Simulation summary

SCAN gives Hg3S2Se (I-4m2, tetragonal) a formation enthalpy of -0.17 eV/atom.

MACE-MPA-0 (machine-learned potential) gives CoMgGeO4 (Imma, orthorhombic) a K0 of 141 GPa.

DFT (PBE) gives CdPbTe2 (P3m1, trigonal) an atomic volume of 42.2 Å³ per atom.

DFT (PBEsol) predicts that Al3Ga3In2N8 (Pm, monoclinic) has an a of 5.600 Å, a b-axis length of 3.234 Å, a c-axis length of 10.60 Å, a mass per unit volume of 5.465 g/cm³, a mean nearest-neighbor separation of 1.935 Å and a β angle of the conventional unit cell of 90.02 deg.

MACE-MPA-0 (machine-learned potential) gives MgAg6O4 (P63mc, hexagonal) an atomic volume of 14.5 Å³ per atom.

PBEsol+U predicts that SrCeO3 (P3m1) (-3% biaxial strain in the (0001) plane) has an atomic volume of 14.7 Å³ per atom.

r2SCAN meta-GGA predicts that Zn2Co3Fe3C2 (P4mm, tetragonal) has a density of states within about 0.2 eV of the Fermi energy of 0.654 states/eV per atom, a DOS spin polarization near EF of -44.95 % and a largest local spin magnetic moment μ_spin of 2.237 Bohr magnetons.

DFT-LDA predicts that barium monoxide (P4/nmm, tetragonal) has a hole effective mass mh* harmonically averaged over directions of 1.550 m₀.

GFN1-xTB (tight binding) gives CuAgCl2 (P3m1, trigonal) (biaxial ε∥ = +2.4%, (0001) plane) (remark: doubtful) a hole effective mass mh* harmonically averaged over directions of 4.252 m₀.

DFT-LDA gives NaCl-type tungsten mononitride an atomic volume of 9.8 Å³ per atom. Experimentally, WN (P-6m2) has a volume of 10.23 Å³/atom (diffraction).

B3PW91 gives WMoSTe3 (P3m1) (+1.2% uniaxial strain along [1-100]) (remark: doubtful: the step to a band edge, which was taken from another method's bands, may not hold here) a computed band gap of 0.92 eV.

CHGNet 0.3.0 (machine-learned potential) gives ordered Ga0.5Al0.5N (Pmc21, orthorhombic) (uniaxial strain ε = -3% along [010]) an elastic strain energy of 5.854 meV/atom and a uniaxial stress (+ tensile, − compressive) of -5.351 GPa.

bond-order (force field) gives wurtzite cadmium selenide (+2.4% (0001) biaxial strain, out-of-plane dimension fixed) a min. optical phonon freq. at Γ (imag. as negative) of 57.83 cm⁻¹.

DFT (PBEsol) gives TiNiSi2 (P4/mmm) (-3% biaxial strain in the (001) plane) an atomic volume of 12.0 Å³ per atom.

HSE06 hybrid DFT gives AlGaScN3 (P3m1, trigonal) (shear strain of +3.6% between the [1-100] and [11-20] directions) a computed smallest valence-to-conduction band gap at the same k-point of 3.061 eV.

GLLB-SC predicts that SnSi2Ge3 (C222, orthorhombic) (remark: doubtful) has an electron band mass of 0.15 m₀.